Computed values

Calculations on the (1 1 0) facet of PdSc2Ge [Fm-3m] with r2SCAN meta-GGA yield a surface energy per unit area of 1.1 J m-2.
With r2SCAN meta-GGA, we obtain for Be8NbMg7Si16P32 [I-4] a volume of 19 Å³/atom.
In experiments on Al2Ca3Si2 (Immm), the volume is 23.85 Å³/atom (diffraction). With r2SCAN meta-GGA, we obtain for Al2Ca3Si2 [Immm] a volume of 24 Å³/atom.
Calculations on Pd3Tl2S4 [Fmmm] with r2SCAN+rVV10 yield an enthalpy of formation of -0.4 eV/atom.